| crystal | space group | case | lab value | functional | remark | result |
|---|---|---|---|---|---|---|
| Ge3N4 | - | (0001)-cut slab, about 8 Å thick, with Sb for the outermost N | - | DFT (PBE) | - | IP 5.1 eV |
| HfCl4 | P-1 | - | - | HSE06@PBE | - | theoretical largest gap near EF 5.450 eV; theoretical ε(lowest unoccupied) − ε(highest occupied) 5.450 eV |
| SnTi2MnO6 | R3, no. 146 | neutral vacant titanium site (Va_Ti) (3-fold site), 40-atom cell | - | DFT (PBEsol) | doubtful: the result may have an error that comes from the set-up or the analysis | average outward breathing displacement of the defect's nearest neighbours 0.353 Å |
| Ta2LaCeS2 | P4mm, no. 99 | scandium on the cerium site (Sc_Ce), 1 in 4 | - | DFT (PBE) | - | a-axis length 3.882 Å; c lattice constant 9.415 Å; ⟨dNN⟩ (dopant site, 5-fold coordination) 2.729 Å; relative change in volume per atom -1.742 % |
| Zn2HgCdS4 | P3m1, no. 156 | - | - | PET-OMat-S+D3(BJ) (machine-learned potential) | - | average volume per atom 22 Å³ per atom |
| CrSnTe3 | - | free-standing 2D crystal | - | PET-OMat-S (machine-learned potential) | - | enthalpy of formation -0.1 eV per atom |
| CdAg2 | Immm, no. 71 | - | - | DFT (PBE) | - | mean density of states in a window of roughly ±0.2 eV centred on EF 0.299 states/eV per atom; average band velocity magnitude at EF 13.06 10⁵ m/s |
| Al2RuNb | I-4m2, no. 119 | (100) surface plane, 5.9 Å film | - | rSCAN | - | mean density of states in a window of roughly ±0.2 eV centred on EF 0.547 states/eV per atom |
| eta2-CuAl | - | - | volume = 14.03 Å³/atom (diffraction) | r2SCAN meta-GGA | - | average volume per atom 14 Å³ per atom |
| ZrSiN2O | Cc, no. 9 | - | - | DFT (PBEsol) | - | enthalpy of formation -1.9 eV per atom |
| CoPtSi4 | R-3m | (11-20) surface, 7.7 Å film | - | DFT (PBE) | - | vacuum work function 5.1 eV |
| Ti2CGe MAX phase | P63/mmc | Al substituting for Ge, 25% Al | - | DFT (PBEsol) | - | mean density of states in a window of roughly ±0.4 eV centred on EF 0.393 states/eV per atom |